Task: estimate the HSE06 hybrid DFT result for the zirconium tin oxide ZrSnO4 (Cmmm).
Answer: computed E_gap 3.89 eV

In the lab, ZnSiP2 (I-42d) shows a band gap of 2.07 eV (experimental pseudodirect gap quoted from Landolt-Börnstein).
Q: What does r2SCAN+rVV10 give for chalcopyrite ZnSiP2 (I-42d)?
A: The computed E_gap is 1.49 eV.

Task: estimate the HSE06 hybrid DFT result for the vanadium technetium oxide VTcO6 (C2).
Answer: computed E_gap 2.67 eV

Q: What does HSE06 hybrid DFT give for the barium bismuth oxide Ba2Bi2O5 (P21/c)?
A: The computed E_gap is 2.82 eV.

Task: estimate the HSE06 hybrid DFT result for the mercury molybdenum oxide HgMoO4 (C2/c).
Answer: computed E_gap 3.52 eV

Task: estimate the HSE06 hybrid DFT result for Cs3AlO3 (C2/m).
Answer: computed E_gap 4.19 eV

Q: What does HSE06 hybrid DFT give for the silver rhodium chloride Ag3RhCl6 (P-31c)?
A: The computed E_gap is 3.03 eV.

Q: What does HSE06 hybrid DFT give for Mg(OH)2 (R-3m)?
A: The computed E_gap is 6.11 eV.